Simulation summary

antifluorite PtK2Br6, (001) biaxial strain, ε = +1.5% by DFT (LDA) -> strain energy 0.855 meV/atom, mean in-plane normal stress in the tension-positive convention 0.335 GPa
Pb3ZrTi2O9 (lead zirconium titanium oxide) [#35], [010]–[100] shear strain: +6.75% by HSEsol -> calculated E_g 3.51 eV
rock-salt PbTe [Fm-3m] by MS2 (remark: without LO-TO splitting) -> highest optical phonon frequency at Γ 39 cm-1 [measured: highest zone-centre phonon 18 cm⁻¹ (rock salt, 5 K, optical spectroscopy)]
eta2-AlCu [C2/m] by SevenNet-0 (machine-learned potential) -> ΔE relative to P-1 0.00 meV/atom